Simulation summary

crystal	space group	case	measured	functional	remark	result
PtCoAl2	Fm-3m	-	-	PBEsol	-	volume 13.0 Å³ per atom
Hg4MgSeTe4	I-4	+1.5% uniaxial strain along [110]	-	PBE	-	energy relative to the unstrained cell 0.615 meV/atom; uniaxial stress, positive in tension 0.417 GPa
InBi5	P-62m	-	-	MACE-MPA-0 (machine-learned potential)	-	volume 31.1 Å³ per atom
TaWMo2P4	Pmm2	-	-	PBE	-	density of states within about 0.4 eV of the Fermi level 0.447 states/eV per atom
InAl3NAs3	Cm	ε_biax = +3% in the (001) plane, all other strains zero	-	PBEsol	-	energy relative to the unstrained cell 19.85 meV/atom; mean in-plane stress, positive in tension 4.990 GPa
Mg2ZnO3	P-3m1	biaxially strained by +1% in the (0001) plane	-	PBEsol	without LO-TO splitting	highest zone-center phonon 607 cm⁻¹
PbHgSe2	P3m1	-	-	HSE06@PBE	-	calculated band gap 0.91 eV
ordered RbAgSi0.5Ge0.5O3	C2	cell parameters taken from K2Ag2SiGeO6	-	PBE+D3(BJ)	-	calculated band gap 1.49 eV
ScCu2	I4/mmm	biaxially strained by -1.6% in the (001) plane	-	PBE	-	calculated band gap 0.00 eV
MnO	P42/mmc	-	MnO (manganosite, Fm-3m): band gap = 3.6 eV	HSE06	not the ground state	calculated band gap 0.00 eV
CdAl11	Amm2	-	-	PET-OMat-S (machine-learned potential)	-	formation energy 0.06 eV per atom
GaB3P4	P-43m	-	-	revPBE+D3(BJ)	-	hole mass (harmonic mean over directions) 0.239 m_e
ordered W0.75Mo0.25Si2	P2/m	biaxially strained by +1.5% in the (010) plane	-	r2SCAN	-	volume 13.8 Å³ per atom
CaPbHfTiO6	Pm	under 6 GPa pressure	-	MACE-MPA-0 (machine-learned potential)	-	volume 12.9 Å³ per atom
AlGaP2	P-4m2	-2.25% uniaxial strain along [110]	-	PBE	without LO-TO splitting	highest zone-center phonon 427 cm⁻¹
ZrWMo2N4	P-3m1	-	-	optB86b-vdW	-	density of states within about 0.2 eV of the Fermi level 0.386 states/eV per atom
cristobalite-type BPO4	I-4	+1.6% biaxial strain in the (001) plane	-	PBEsol	without LO-TO splitting	highest zone-center phonon 1104 cm⁻¹
4H-SiC	P63mc	relaxed from P63mc	-	PBE	-	energy relative to the R3m structure -0.08 meV/atom
AuAgGa2	Fm-3m	under 6 GPa pressure	-	PBE	-	volume 16.9 Å³ per atom
TiWC2	P4/mmm	-	-	r2SCAN	-	elastic constant C13 119.8 GPa; elastic constant C33 783.9 GPa; elastic constant C44 200.6 GPa; Poisson's ratio (Hill average) 0.214; longitudinal speed of sound in a polycrystal 7.857 km/s; transverse speed of sound in a polycrystal 4.740 km/s
ordered Al0.25Ga0.75Sb	P-43m	-	-	PBE	-	lattice constant a 6.219 Å; density 4.994 g/cm³; mean distance to the nearest neighbour 2.692 Å; shortest distance from Sb to its first shell of neighbours 2.692 Å; longest distance from Sb to its first shell of neighbours 2.695 Å
ordered Mg0.125Zn0.125Hg0.75Se0.125S0.125Te0.75	R3m	biaxially strained by +1.5% in the (0001) plane	-	PET-OMat-S+D3(BJ) (machine-learned potential)	-	energy relative to the unstrained cell 3.171 meV/atom; mean in-plane stress, positive in tension 1.039 GPa
3R beta-CuCNS	-	-	CuCNS (rhombohedral beta-CuCNS, R3m): smallest direct gap = 3.84 eV (film, UV-vis absorption)	GW (G₀W₀@PBE)	-	calculated smallest direct gap 3.343 eV
BaSrHf2O6	Imm2	-	-	PBEsol	-	electron effective mass 0.58 electron masses